Calculated properties

With DFT (PBE), we obtain for monoclinic ordered Sc0.5In0.5N (space group C2) a calculated minimum direct band gap of 1.764 eV.
Calculations on B1 potassium fluoride with DFT (PBEsol) yield a calculated minimum direct band gap of 5.829 eV. As measured, it has a band gap of 10.8 eV.
With DFT (PBE), we obtain for monoclinic ordered In0.25Al0.75Sb (space group Pm) a calculated minimum direct band gap of 0.657 eV.
Calculations on monoclinic ordered Mg0.25Cd0.25Zn0.5S (space group Pm) with PBE0 yield a calculated minimum direct band gap of 3.698 eV.
With GW (G0W0 from PBEsol), we obtain for orthorhombic ordered Hf0.25Zr0.25Ti0.5O2 (space group Pmm2) a calculated minimum direct band gap of 4.012 eV.
Calculations on BaSrHf2O6 (space group Imm2) with HSE06@PBE yield a calculated minimum direct band gap of 5.679 eV.
Calculations on rhombohedral Hf3PtS8 (space group R-3m) with HSE06 hybrid DFT yield a calculated minimum direct band gap of 1.702 eV.
With HSE06@PBE, we obtain for trigonal carborundum (space group P3m1) (strained +3.38% in shear between [0001] and [1-100]) a calculated minimum direct band gap of 3.820 eV. In the lab, unstrained SiC (3C, F-43m) shows a smallest direct gap of 6.0 eV (298 K).
With GW (G0W0 from PBE), we obtain for B3 zinc monoxide a calculated minimum direct band gap of 1.742 eV. Measurements on it find a band gap of 3.27 eV (zinc blende).
Calculations on rhombohedral antimony(III) iodide (space group R-3) ((0001) in-plane biaxial strain of +2%) with DFT-LDA yield a calculated minimum direct band gap of 1.866 eV. Experimentally, unstrained SbI3 (R-3) has a band gap of 2.3 eV.
With HSE06@PBE, we obtain for CsCl-type rubidium chloride (uniaxial strain ε = +3.6% along [110]) a calculated minimum direct band gap of 6.409 eV. Experiment gives unstrained RbCl (Fm-3m) a band gap of 8.3 eV.
Calculations on tetragonal SnWO5 (space group I4mm) (at the lattice parameters of VWO5) with DFT (PBEsol) yield a calculated minimum direct band gap of 2.993 eV.